Calculated properties

Q: What does GGA-PBEsol give for CoNi<sub>2</sub>In<sub>3</sub> (space group P4/mmm)?
A: The E<sub>form</sub> is -0.05 eV atom⁻¹.

Q: What does PET-OMAD-S (machine-learned potential) give for SrAuCuSi<sub>2</sub> (space group I-4m2)?
A: The E<sub>form</sub> is -0.48 eV atom⁻¹.

Task: estimate the r2SCAN+D3(BJ)-ATM result for SrAlInSnO6 (space group R3).
Answer: E<sub>form</sub> -2.48 eV atom⁻¹

Q: What does LDA give for Hf3NbCN3 (space group P4/mmm)?
A: The E<sub>form</sub> is -1.78 eV atom⁻¹.

Task: estimate the PET-OMAD-S (machine-learned potential) result for Ta3AlC (space group Cmcm).
Answer: E<sub>form</sub> -0.51 eV atom⁻¹

Q: What does r²SCAN give for CdHgZn<sub>2</sub>Se<sub>4</sub> (space group I-4)?
A: The E<sub>form</sub> is -0.67 eV atom⁻¹.

Q: What does TM give for Sr<sub>3</sub>As<sub>2</sub>P (space group P-62m)?
A: The E<sub>form</sub> is -1.12 eV atom⁻¹.

Task: estimate the r2SCAN+SOC result for ordered Zr<sub>0.75</sub>Ti<sub>0.25</sub>Si (space group Pm).
Answer: E<sub>form</sub> -0.92 eV atom⁻¹

Task: estimate the PBEsol+D3 result for Cs<sub>3</sub>LuBrCl<sub>5</sub> (space group P1) (remark: doubtful: it includes the strain energy of another functional's geometry).
Answer: E<sub>form</sub> -2.28 eV atom⁻¹

Q: What does rVV10 give for molybdenum pentafluoride (space group C2/c)?
A: The E<sub>form</sub> is -2.53 eV atom⁻¹.
In experiments on MoF5 (C2/m), the formation enthalpy is -1387 kJ/mol (alkaline hydrolysis calorimetry).

Q: What does TM give for Cu<sub>3</sub>Ag (space group P-6m2) (remark: doubtful: the cell isn't fully relaxed)?
A: The E<sub>form</sub> is 0.12 eV atom⁻¹.

Task: estimate the LDA result for Au<sub>9</sub>CdIn<sub>2</sub> (space group P-3m1) (remark: doubtful: it includes the strain energy of another functional's geometry).
Answer: E<sub>form</sub> -0.11 eV atom⁻¹

Task: estimate the HSE result for MgScPdCu (space group F-43m).
Answer: E<sub>form</sub> -0.58 eV atom⁻¹

Q: What does HSE give for Ga<sub>2</sub>Al<sub>2</sub>NP<sub>3</sub> (space group C2)?
A: The E<sub>form</sub> is -0.61 eV atom⁻¹.

Task: estimate the r2SCAN+SOC result for Ta<sub>2</sub>NbAsP<sub>2</sub> (space group Cc).
Answer: E<sub>form</sub> -0.92 eV atom⁻¹

Q: What does r²SCAN give for Ba<sub>4</sub>MgSn (space group P4/mmm)?
A: The E<sub>form</sub> is -0.30 eV atom⁻¹.

Q: What does r2SCAN+SOC give for Sc<sub>2</sub>SnSe<sub>2</sub>S<sub>2</sub> (space group Cm)?
A: The E<sub>form</sub> is -1.58 eV atom⁻¹.

Task: estimate the PET-OMAD-S (machine-learned potential) result for BeHg<sub>5</sub>Se<sub>4</sub>Te<sub>2</sub> (space group P3m1).
Answer: E<sub>form</sub> -0.16 eV atom⁻¹

Task: estimate the MACE-MPA-0 (machine-learned potential) result for ZnHg<sub>4</sub>Se<sub>4</sub>Te (space group I-4m2).
Answer: E<sub>form</sub> -0.29 eV atom⁻¹

Task: estimate the r²SCAN result for Zr3VC4 (space group Cmmm).
Answer: E<sub>form</sub> -0.83 eV atom⁻¹

Q: What does GGA-PBEsol give for HfRhPdCu (space group Pmmm)?
A: The E<sub>form</sub> is -0.71 eV atom⁻¹.

Task: estimate the rVV10 result for AlSbSe<sub>3</sub> (space group C2/m).
Answer: E<sub>form</sub> -0.43 eV atom⁻¹

Q: What does r2SCAN+SOC give for BaAgAl (space group P4/nmm)?
A: The E<sub>form</sub> is -0.21 eV atom⁻¹.

Q: What does r²SCAN give for Co<sub>2</sub>SbAsSe<sub>2</sub> (space group P2<sub>1</sub>)?
A: The E<sub>form</sub> is -0.31 eV atom⁻¹.